SCAN gives InFeO3 (P63/mmc) a DOS within ~0.2 eV of E$_F$ of 0.223 states/eV per atom, a spin polarization around the Fermi energy of 33.36 % and a maximum atom-resolved spin moment of 4.069 μB.

DFT (r2SCAN) predicts that hcp Pd (P63/mmc) has a C$_{13}$ of 130.6 GPa, a C$_{33}$ of 272.3 GPa, a C$_{44}$ of 25.05 GPa, a ν$_{VRH}$ of 0.422, a longitudinal sound velocity v$_l$ (polycrystalline) of 4.370 km s⁻¹ and a shear sound speed (polycrystalline) of 1.605 km s⁻¹. Measurements on Pd (Fm-3m) find a Poisson's ratio of 0.39 (polycrystal, 295 K). Measurements on Pd (fcc, Fm-3m) find a longitudinal speed of sound of 4540 m/s, or 4.54 km/s (293 K) and a transverse speed of sound of 1900 m/s.

SevenNet-l3i5+D3(BJ) (machine-learned potential) predicts that ordered Sc$_{0.8}$Al$_{0.2}$N (I4/mmm) (+1% uniaxial strain parallel to [100]) has a mean atomic volume of 11 A^3/atom.

SevenNet-0 (machine-learned potential) gives a sheet of In4TeSeS2 (+2% uniaxial strain in its plane, at right angles to a shortest lattice vector, other dimensions held) a ΔE vs. the undeformed cell of 1.829 meV atom⁻¹ and a uniaxial stress (tension positive) of 0.810 N/m.

DFT (r2SCAN) predicts that vanadium nitride (VN) (F$\bar{4}$3m) has a computed band-gap energy of 0.0 eV. As measured, VN (NaCl type, Fm-3m) has a band gap of 0 eV (a metal, no gap).

PBE+D3(BJ) gives ordered MoS$_{0.5}$SeTe$_{0.5}$ (P3m1) (-1.5% uniaxial strain parallel to [0001]) a mean atomic volume of 20 A^3/atom.

DFT-PBE predicts that ZnHfO3 (R3c) has a mean atomic volume of 12 A^3/atom.

DFT-PBE gives a 2D slab of ordered Sn$_{0.5}$Ge$_{0.5}$Bi$_2$Te$_4$ (uniaxial ΔL/L$_0$ = +1.5% along the in-plane direction orthogonal to a shortest lattice vector) a CBM depth below vacuum of 4.4 eV.

DFT (r2SCAN) gives L12 Pd3Fe (Pm-3m) a DOS within ~0.2 eV of E$_F$ of 0.618 states/eV per atom, a mean magnitude of the group velocity on the Fermi surface of 3.874 10⁵ m/s, a spin polarization around the Fermi energy of -48.46 % and a maximum atom-resolved spin moment of 3.505 μB. In the lab, Pd3Fe (Pm-3m) shows an ordered moment of 2.73 μB (Cu3Au type, for Fe, 300 K, neutron diffraction and magnetization).

DFT (LDA) gives PbCdSe2 (P3m1) a formation energy of -0.4 eV per atom.

SevenNet-0 (machine-learned potential) gives CeGa2Al2 (I4/mmm) a formation energy of -0.4 eV per atom.

DFT (r2SCAN) predicts that zincblende beryllium sulfide (-1% uniaxial strain parallel to [001]) has a low-frequency dielectric constant of 7.

WC gives La3FeAl2O9 (P4/mmm) (remark: doubtful) a maximum atom-resolved spin moment of 2.121 μB.

DFT-PBE predicts that tantalum dioxyfluoride (TaO$_2$F) (P4/mmm) (-2.4% uniaxial strain parallel to [001]) has a mean atomic volume of 15 A^3/atom.

DFT (LDA) predicts that ordered Si$_{0.5}$Ge$_{0.5}$ (P$\bar{6}$m2) has a mean atomic volume of 21 A^3/atom.

DFT-PBE predicts that Cd4Se3Te (P3m1) (-2.4% biaxial strain in the (0001) plane) has a mean atomic volume of 31 A^3/atom.

DFT (r2SCAN) predicts that ordered Sc$_{0.5}$Al$_{0.5}$N (P4/mmm) ((110)-plane biaxial strain: -1%) has a computed band-gap energy of 1.1 eV.

DFT-PBEsol predicts that NaCdP (P6$_3$mc) has an arithmetic mean of the Voigt and Reuss shear moduli of 16.58 GPa, a Young's modulus (Voigt–Reuss–Hill average) of 42.52 GPa, a C$_{11}$ of 99.79 GPa, a C$_{12}$ of 41.77 GPa, a C$_{13}$ of 5.81 GPa and a C$_{33}$ of 36.98 GPa.

DFT-PBE predicts that ordered MgS$_{0.5}$Se$_{0.375}$Te$_{0.125}$ (P3m1) (+2.25% biaxial strain in (0001), no Poisson relaxation) has an avg. NN distance r$_{NN}$ of 2.550 Å, a distance from sulfur to the closest atom in its first coordination shell of 2.469 Å and a maximum first-shell S–neighbour separation r$_{max}$ of 2.566 Å.

DFT-PBE predicts that Zr$_6$Mn$_7$Al$_{16}$ (Fm$\bar{3}$m) has a mean atomic volume of 16 A^3/atom.

r2SCAN+D3(BJ) predicts that ordered WS$_{0.75}$Te$_{1.25}$ (Pm) has a formation energy of -0.3 eV per atom.

EAM (force field) gives CoPtNi$_2$ (P2/m) a K$_0$ of 201 GPa.

DFT-PBE predicts that Sn$_3$SeTe$_2$ (I4/mmm) ([001]–[100] shear strain: +3.6%) has a ΔE vs. the undeformed cell of 2.185 meV atom⁻¹ and a τ of 0.606 GPa.

DFT-PBE predicts that ordered W$_{0.5}$Mo$_{0.5}$O$_3$ (Pmm2) (at 10 gigapascals) has a maximum first-shell W–neighbour separation r$_{max}$ of 1.888 Å and a (V − V$_0$)/V$_0$ of -6.259 %.